Simulation summary

When Pa2InSb (space group I4/mmm) is calculated with DFT (r2SCAN), the volume is 26.1 Å³/atom.

When Cu2Hg2SiSe5 (space group C2) is calculated with r2SCAN+rVV10, the volume is 23.5 Å³/atom.

We ran DFT (r2SCAN) on BaCa2O3 (space group C2/m) and found that its volume is 16.2 Å³/atom.

When GaS2 (space group Ima2) is calculated with r2SCAN+rVV10, the volume is 22.6 Å³/atom.

When YSbSe4 (space group Pnma) is calculated with HSE06+D3, the volume is 24.8 Å³/atom.

When Zn2Ti3O8 (space group P3) is calculated with DFT (r2SCAN), the volume is 13.8 Å³/atom.

We ran DFT (r2SCAN) on 6H-BaTiHO2 (non-spin-polarized) and found that its volume is 13.4 Å³/atom.

We ran DFT (r2SCAN) on half-Heusler VNiSb and found that its volume is 16.8 Å³/atom.

We ran DFT (r2SCAN) on Ru2OsO6 (space group P42/mnm) and found that its volume is 10.6 Å³/atom.

We ran r2SCANh on MgZnS2 (space group I-42d) and found that its volume is 21.1 Å³/atom.

When TiNbF6 (space group P-1) is calculated with r2SCAN+U, the volume is 16.1 Å³/atom.

When MnRhZrO5 (space group Pbam) is calculated with r2SCAN+U, the volume is 10.8 Å³/atom.

When GaGe3N5 (space group Pm) (no spin) is calculated with DFT (r2SCAN), the volume is 12.1 Å³/atom.

We ran DFT (r2SCAN) on Na2HfGeO5 (space group Pna21) (non-spin-polarized) and found that its volume is 14.4 Å³/atom.

We ran r2SCAN+rVV10 on ZnRuF7 (space group C2221) and found that its volume is 12.2 Å³/atom.

When Ti2Mn3Ga (space group P63/mmc) is calculated with DFT-PBEsol, the volume is 12.7 Å³/atom.

When LiYMo3O8 (space group P3m1) is calculated with r2SCAN+rVV10, the volume is 11.4 Å³/atom.

When HgCd2 (space group I4/mmm) is calculated with DFT (r2SCAN), the volume is 22.8 Å³/atom.

We ran r2SCAN+U on CuCrTiO4 (space group C2221) and found that its volume is 10.5 Å³/atom.

We ran r2SCAN+U on Ca3MoO5 (space group Cmcm) and found that its volume is 13.6 Å³/atom.

We ran DFT (r2SCAN) on SrYO2 (space group Pca21) and found that its volume is 21.2 Å³/atom.

We ran DFT (r2SCAN) on rubidium niobate (RbNbO3) (space group P63mc) and found that its volume is 15.1 Å³/atom. In the lab, RbNbO3 (P-1) shows a volume of 17.24 Å³/atom (diffraction).

We ran DFT (r2SCAN) on YHfGe2N5 (space group Pnma) and found that its volume is 13.9 Å³/atom.

We ran r2SCAN+rVV10 on brookite titanium(IV) oxide (space group Pbca) and found that its volume is 10.7 Å³/atom. When it is measured, the volume is 10.72 Å³/atom (diffraction).